Calculated properties

1. Mg2C in Fm-3m: r2SCAN frequency of the strongest Raman-active phonon 381 1/cm, area % of the strongest Raman peak 100, Raman scattering efficiency of the most intense mode 130 ×10⁻⁹ per cm per sr, differential Raman cross section per unit volume summed over all lines 130 ×10⁻⁹ per cm per sr, average electronic permittivity εel 7.74
2. MgBeSe2 in I-42d: r2SCAN (remark: without LO-TO splitting) top zone-centre optical mode 498 1/cm
3. orthorhombic FeSe2: r²SCAN+SOC (remark: The undoped crystal's own electrons and holes change the coefficient by 10 μV/K or more up to 10¹⁸ per cm³ at 600 K and up to 10¹⁹ at 900 K, and the second set's often at heavier doping and lower temperature too. Those values hang on the gap, and on giving electrons and holes the same relaxation time. r2SCAN usually makes a gap too narrow) electrical conductivity per relaxation time σ/τ of the undoped material at 600 K 0.0055 ×10¹⁸ per Ω m s, electrical conductivity per relaxation time σ/τ of the undoped material at 900 K 0.14 ×10¹⁸ per Ω m s
4. Sm4O4Se3 in Amm2: r2SCAN frequency of the highest phonon mode 576 1/cm, highest zone-center longitudinal optical phonon frequency 533 1/cm, DOS-weighted average phonon frequency ωav 234 1/cm, Debye temperature ΘD based on the mean phonon frequency ⟨ω⟩ 449 K, width of the widest forbidden frequency range between phonon bands 84 1/cm, zero-point energy 43.6 meV/atom
5. La2HfSe5 in Pnma: r2SCAN ε(0) 21.9
6. Ca3Lu4O9 in R3: r2SCAN optical permittivity ε_opt 3.71, ionic dielectric constant ε_ion 12.2, refraction index 1.93, birefringence magnitude 0.015, electronic zero-frequency reflectivity R(0) 0.100, clamped-ion polarisability 26.1 Å³ per formula unit
7. C15 HfZn2: r2SCAN (remark: without LO-TO splitting) top zone-centre optical mode 279 1/cm
8. Mg3Ti9O20 in P1: r²SCAN+U shortest Ti–O bond length 1.78 Å, shortest Mg–O bond length 1.99 Å
9. AgCrO2 in P2/c: r²SCAN+U F_vib including zero-point energy at 50 K 65 meV/atom, F_vib including zero-point energy at 100 K 64 meV/atom, F_vib including zero-point energy at 200 K 54 meV/atom, F_vib including zero-point energy at 298 K 37 meV/atom, F_vib including zero-point energy at 600 K -51 meV/atom, F_vib including zero-point energy at 1000 K -224 meV/atom
10. chalcopyrite ZnGeAs2, temp. 300 K: r2SCAN κ_lat (a axis) 19 W/mK, lattice thermal conductivity along the b axis 19 W/mK, c-axis lattice thermal conductivity 20 W/mK [expt.: thermal conductivity 10.5 W/(m K) (298 K), thermal conductivity 11 W/(m K) (300 K)]
11. SrCaSn in Pnma, temp. 600 K: r2SCAN κ_lat (a axis) 0.93 W/mK, lattice thermal conductivity along the b axis 1.1 W/mK, c-axis lattice thermal conductivity 0.99 W/mK
12. Mg2CdSe3 in Cc: r2SCAN refractive index for light polarized along the b axis 2.194, refractive index n for polarisation along θ = 83° from z, φ = 180° from x 2.196, refractive index n for polarisation along θ = 7° from z, φ = 0° from x 2.200